Simulation summary

Q: What does r2SCAN give for IrMgNi (space group Cmcm, no. 63)?
A: The volume is 14.3 Å³ per atom.

Task: estimate the r2SCAN result for C2MoPtRe2 (space group P-6m2, no. 187).
Answer: volume 11.8 Å³ per atom

Q: What does r2SCAN+rVV10 give for potassium fluorogermanate (space group P-3m1, no. 164)?
A: The volume is 13.5 Å³ per atom.
In the lab, K2GeF6 (P-3m1) shows a volume of 14.13 Å³/atom (diffraction).

Q: What does PBEsol give for B2HMoTeTi4 (space group I4/mcm, no. 140)?
A: The volume is 12.3 Å³ per atom.

Q: What does r2SCAN+U give for As8O35SrV11 (space group P4, no. 75)?
A: The volume is 13.8 Å³ per atom.

Q: What does r2SCAN+U give for AuCrO2 (space group R-3m, no. 166)?
A: The volume is 12.1 Å³ per atom.

Task: estimate the r2SCAN result for CsHf2V3O12 (space group P213).
Answer: volume 17.2 Å³ per atom

Task: estimate the r2SCAN result for Al10Cu3Se17 (space group C2, no. 5).
Answer: volume 23.6 Å³ per atom

Q: What does r2SCAN give for aluminium titanate (space group Cc, no. 9)?
A: The volume is 9.3 Å³ per atom.

Q: What does HSEsol give for Ag8In8SbTe7S7At (space group P1)?
A: The volume is 28.9 Å³ per atom.

Task: estimate the r2SCAN result for chalcopyrite In0.5Ga0.5As.
Answer: volume 25.4 Å³ per atom

Q: What does r2SCAN give for AuCsO4Y2 (space group P-3m1, no. 164)?
A: The volume is 17.5 Å³ per atom.